compound	symmetry	case	theory	remark	mean atomic volume [Å³/atom]	experiment
PtAu	R-3m	-	r2SCAN	-	16.3	-
orthorhombic tin dioxide (SnO2)	Pnma, #62	-	PBEsol	-	11.7	SnO2 (P42/mnm): volume = 11.92 Å³/atom (diffraction)
SrGaN	P4/nmm	-	rev-vdW-DF2	-	18.7	-
orthorhombic ordered TiW0.5Mo0.5SSe3	Pmm2, #25	ε_biax = +2% in the (010) plane	rVV10	-	21.8	-
α-Sn	Fd-3m	+2.4% biaxial strain in the (001) plane	r2SCAN	-	36.3	unstrained Sn (Fd-3m): volume = 34.19 Å³/atom (diffraction)
Ag4Au2TaNbSe4S4	Pmm2	-	r2SCAN	-	28.2	-
orthorhombic calcium peroxide (CaO2)	Cmcm, #63	-	PET-OMat-S (machine-learned potential)	-	14.6	-
tetragonal In2GeS	I-42d, #122	-	revPBE0	-	28.3	-
rhombohedral tellurium disulfide (TeS2)	R-3m, #166	ε_biax = -1% in the (0001) plane	LDA	-	23.3	-
B3 magnesium selenide	-	ε_biax = +1.2% in the (001) plane	r2SCAN	-	26.4	-
tetragonal RuPb2	I4/mcm, #140	at p = 3 GPa	r2SCAN	-	21.2	-
WGe2	I4/mmm	+1% biaxial strain in the (001) plane	OFR2	-	15.2	-
rhombohedral Ga2AlB2Sb5	R3m, #160	-	r2SCAN	-	24.5	-
monoclinic AgPbBr2Cl	Pm, #6	-	PET-MAD-S 1.6 (machine-learned potential)	-	36.2	-
rhombohedral TaNbCuAl3	R3m, #160	-	PBEsol	-	14.8	-
tetragonal ordered LiIn0.5Al0.5Se2	I-4, #82	-	HISS	-	24.4	-
monoclinic niobium diarsenide (NbAs2)	C2/m, #12	ε_biax = +1.5% in the (100) plane	HISS+SOC	-	18.1	unstrained NbAs2 (C2/m): volume = 18.01 Å³/atom (295 K, diffraction)
tetragonal Ni2CuAl	I4/mmm, #139	-	MS-B86bl	-	11.3	-
hexagonal ZrSe	P6_3mc, #186	-	rev-vdW-DF2	-	23.6	-
tetragonal Ti4ZrN4	I4/m, #87	ε_biax = -4.5% in the (001) plane	MACE-MPA-0 (machine-learned potential)	-	10.5	-
orthorhombic BaSrCu3O5	Amm2, #38	-	SevenNet-0 (machine-learned potential)	-	14.6	-
trigonal Nb2W	P-3m1, #164	-	HSE06	-	17.0	-
rhombohedral CaCd2Zn2Te5	R3m, #160	+0.75% [0001] uniaxial strain	r2SCAN+rVV10	-	33.5	-
orthorhombic ordered Mg0.5Cd0.25Zn0.25Te0.25Se0.75	Pmm2, #25	-	vdW-DF3-opt1	-	27.3	-
rhombohedral PtNi3	R-3m, #166	-	HSE06	doubtful	12.6	-
GeBi2Se4	R-3m	at 0.5 GPa	optB86b-vdW	-	26.7	-
TaVPt6	Cmmm	-	MS-PBEl	-	14.9	-
tetragonal AuAlSe2	I-42d, #122	-	LDA	-	23.2	-
tetragonal Cs2AgTlCl4F2	I4/mmm, #139	-	r2SCAN	-	26.4	-
NiCu2Al3	P-3m1	-	PBEsol	-	12.4	-
monoclinic Ba2Bi2O2S3	C2/m, #12	ε_biax = -2.25% in the (100) plane	CHGNet 0.3.0 (machine-learned potential)	-	24.8	-
orthorhombic MoAlO4	Cmmm, #65	-	r2SCAN	-	9.8	-